Computed values

| Compound | Symmetry | Case | Method | Computed band gap [eV] | experiment |
|---|---|---|---|---|---|
| SrBi₂O₆ (strontium bismuth oxide) | P3̄1m, No. 162 | - | DD-r²SCANH | 3.72 | optical gap 2.0 eV (diffuse reflectance) |
| CsMgAuS₂ (cesium magnesium gold sulfide) | Cmme, No. 67 | - | DD-PBE0 | 3.59 | - |
| Zn4Se3Te | Pmm2 | +3.6% shear strain between [100] and [001] | HSE06 | 2.17 | - |
| Ca3 S1 Se2 | Immm, No. 71 | - | evGW0@PBEsol | 3.85 | - |
| S1 Se3 Te2 Ti3 | P3m1, No. 156 | - | HSE06+D3(BJ) | 0.00 | - |
| Al4 N3 P1 | Cm, No. 8 | - | PBEsol | 0.24 | - |
| ScPt2 | I4/mmm | - | r²SCAN | 0.00 | ScPt2 (Laves, Fd-3m): band gap 0 eV (a metal, no gap) |
| Zr2SnSSe5 | P3m1 | - | DSH | 1.16 | - |
| CaPd2PGe | I4mm | - | LDA | 0.00 | - |
| Ba3 Cu2 O5 S2 Sc2 | I4/mmm, No. 139 | -2.25% [001] uniaxial strain | GAM | 2.14 | unstrained Ba3 Cu2 O5 S2 Sc2 (I4/mmm): band gap 3.27 eV (powder, diffuse reflectance) |
| Al2 Au2 In1 Ni1 Ti3 | Amm2, No. 38 | keeping the Ti₃Ir₂NiInAl₂ lattice | LDA | 0.00 | - |
| Ba2AlNbO6 | Fm-3m | -1.2% uniaxial strain along [111] | DSH | 5.54 | - |